Q: What does OFR2 give for tetragonal ZrAu2Zn [P4/mmm, no. 123]?
A: The density of states within about 0.2 eV of the Fermi energy is 0.588 states/eV per atom and the average band velocity magnitude at EF is 6.209 10⁵ m/s.

Q: What does LDA give for chalcopyrite magnesium silicon nitride [I-42d, no. 122]?
A: The average volume per atom is 10.4 Å³ per atom.

Task: estimate the PBEsol result for Ag3AsS2Te2 [C2].
Answer: lowest zone-center optical phonon frequency (negative if imaginary) 18.65 cm^-1

Q: What does LDA give for CsCl-type CsI [Pm-3m] (at 0.5 GPa)?
A: The average volume per atom is 41.7 Å³ per atom.
When CsI (Pm-3m) at ambient pressure is measured, the volume is 47.62 Å³/atom (diffraction).

Q: What does PBEsol give for triclinic Mg4Zn2Te3S3 [P1, no. 1] (remark: without LO-TO splitting)?
A: The highest phonon wavenumber at q = 0 (without LO–TO splitting) is 343 cm^-1.

Task: estimate the r2SCAN result for monoclinic Rb4AuI2Cl [P2/m, no. 10].
Answer: theoretical direct gap Eg,dir 3.738 eV

Q: What does LDA+U give for Rb3CuI2 [Immm] (+1% biaxial strain in the (001) plane)?
A: The lowest zone-center optical phonon frequency (negative if imaginary) is 33.06 cm^-1.

Q: What does PET-OMAD-S (machine-learned potential) give for rhombohedral CdY4Zn2Al [R-3m, no. 166] (remark: without LO-TO splitting)?
A: The highest phonon wavenumber at q = 0 (without LO–TO splitting) is 252 cm^-1.

Task: estimate the PET-MAD-S 1.6 (machine-learned potential) result for cubic Hf3VC4 [Pm-3m, no. 221].
Answer: bulk modulus 235 GPa

Task: estimate the LDA result for orthorhombic PdSiGe [Pmn21, no. 31].
Answer: E_form -0.31 eV per atom

Q: What does MS0 give for TaNb [Fd-3m]?
A: The average volume per atom is 17.6 Å³ per atom.

Task: estimate the vdW-DF-C09 result for tetragonal LuSi2NbO8 [I-4, no. 82] (fixed ScSi2NbO8 cell).
Answer: theoretical band gap 2.72 eV

Q: What does r2SCAN give for Sn2GePb2 [R-3m]?
A: The lowest zone-center optical phonon frequency (negative if imaginary) is 15.56 cm^-1.

Task: estimate the HSE06 result for cubic Co3Ni [Pm-3m, no. 221] (P = 4.5 GPa).
Answer: net magnetization 1.54 Bohr magnetons per atom

Q: What does HISS give for CsPbTlCl6 [P312] (+2% biaxial strain in the (11-20) plane, other dimensions held)?
A: The theoretical band gap is 3.52 eV.

Task: estimate the PBEsol result for MgZn3STe3 [Pmm2].
Answer: θD from the mean sound velocity 228.8 K

Task: estimate the r²SCAN+D3(BJ) result for rhombohedral Sn3S3Se2Te [R3, no. 146].
Answer: theoretical density 5.288 g/cm^3, average nearest-neighbor distance ⟨dNN⟩ 2.649 Å, lattice parameter a 6.569 Å, unit-cell edge length c 18.60 Å and ⟨d⟩ from the Sn site to its 6 NNs 2.683 Å

Q: What does HSE06 give for trigonal KAgZrF6 [P312, no. 149]?
A: The theoretical band gap is 5.43 eV.

Q: What does HSE06 give for tetragonal indium bismuthide [P4/nmm, no. 129] (+2.4% biaxial strain parallel to (001), zero out-of-plane strain) (remark: doubtful)?
A: The density of states within about 0.2 eV of the Fermi energy is 0.234 states/eV per atom.

Task: estimate the r2SCAN result for monoclinic Cs2BaZn2Se4 [C2/m, no. 12].
Answer: me* 0.27 m_e

Q: What does PET-OMat-S (machine-learned potential) give for hexagonal Zr2InN [P63/mmc, no. 194] (-0.75% equibiaxial strain in (0001))?
A: The E(ε) − E(0) is 1.537 meV/atom and the average in-plane normal stress (+ tensile, − compressive) is -1.847 GPa.

Task: estimate the r²SCAN+rVV10 result for tetragonal NaIn3P2Te2 [P-4m2, no. 115] (-3% biaxial strain parallel to (001), zero out-of-plane strain).
Answer: theoretical band gap 0.86 eV

Task: estimate the HSE06 result for orthorhombic TiTaWMo [Cmm2, no. 35].
Answer: average volume per atom 16.2 Å³ per atom

Task: estimate the HSE06 result for orthorhombic SnSTe [I212121, no. 24].
Answer: d_max from Te to its first coordination shell 2.741 Å

Task: estimate the PBEsol result for rhombohedral ordered HgS0.5Se0.5 [R3m, no. 160] (remark: doubtful: two programs disagree under PBEsol).
Answer: lattice thermal conductivity parallel to c (300 K) 1.061 W m-1 K-1

Q: What does rVV10 give for rhombohedral Ge2BiSbS5 [R3m, no. 160]?
A: The average volume per atom is 24.6 Å³ per atom.

Q: What does PET-OMAD-S (machine-learned potential) give for tetragonal TiRhAl2 [P4/mmm, no. 123] (remark: without LO-TO splitting)?
A: The highest phonon wavenumber at q = 0 (without LO–TO splitting) is 335 cm^-1.

Task: estimate the HSE06 result for cubic SrPbFeTaO6 [F-43m, no. 216] (remark: not the ground state; without LO-TO splitting).
Answer: highest phonon wavenumber at q = 0 (without LO–TO splitting) 864 cm^-1

Task: estimate the LDA result for tetragonal CaMgW2O8 [I-4, no. 82] (remark: doubtful).
Answer: me* 2.47 m_e

Task: estimate the HSE06 result for tetragonal Co2PtNi [I4/mmm, no. 139] (remark: without LO-TO splitting).
Answer: highest phonon wavenumber at q = 0 (without LO–TO splitting) 234 cm^-1

Q: What does r2SCAN give for PtCoO2 [R-3m]?
A: The room-temperature resistivity is 3.5 μΩ cm.
Experimentally, it has a resistivity of 2.1 μΩ cm (delafossite, single crystal, in the basal plane, 295 K, four-probe a.c. transport).

Q: What does MACE-MPA-0 (machine-learned potential) give for delafossite CuInO2 [R-3m]?
A: The lowest zone-center optical phonon frequency (negative if imaginary) is 112.0 cm^-1.